Calculated properties

Within DFT-r2SCAN, a (101̄0)-oriented Al3 Mn1 Sc3 Si2 surface (P6̄2m, no. 189) (5.7 Å film) (remark: not the ground state) is found to have a magnetization M of 0.37 μB/atom. Within vdW-DF3-opt1, Ca3 Sn1 (P6₃/m, no. 176) is found to have a N(E) within ~0.2 eV of EF of 0.343 states/eV per atom. MnCoNi2 (P4/mmm) was studied in vdW-DF2, where its N(E) within ~0.4 eV of EF equals 1.314 states/eV per atom, its spin polarisation in the vicinity of the Fermi level equals 24.18 % and its largest on-site spin moment equals 2.514 Bohr magnetons. Within DFT-r2SCAN, a Ba dopant on a Rb site in Br6 La1 Rb1 Tl2 (R3, no. 146) (1 in 4) is found to have a lattice parameter a of 8.373 Å, a c-axis length of 20.61 Å, an average bond length at the dopant site (6 nearest neighbors) of 3.237 Å and a change in average atomic volume of -0.800 %. Within HISS, Gd1 Nb1 O4 (C2/c, no. 15) is found to have a computed energy gap of 5.92 eV. When Gd1 Nb1 O4 (C2/c) is measured, the band gap is 4.93 eV (monoclinic fergusonite, powder, UV-vis diffuse reflectance). O4 Sb1 Sc1 (P2₁/c, no. 14) was studied in MACE-MPA-0 (machine-learned potential), where its formation enthalpy equals -2.50 eV per atom. Cr2 Te4 Zn1 (Fd3̄m, no. 227) was studied in r²SCAN+rVV10, where its N(E) within ~0.4 eV of EF equals 0.143 states/eV per atom, its spin polarisation in the vicinity of the Fermi level equals 76.31 % and its largest on-site spin moment equals 3.258 Bohr magnetons. A neutral vacant O site (next to 3 Si) in O8 Si3 Zr1 (Cmmm, no. 65) (24-atom cell) was studied in DFT-PBEsol, where its computed largest eigenvalue gap in the neighborhood of the Fermi level equals 1.194 eV and its computed electronic gap between occupied and empty levels equals 1.129 eV.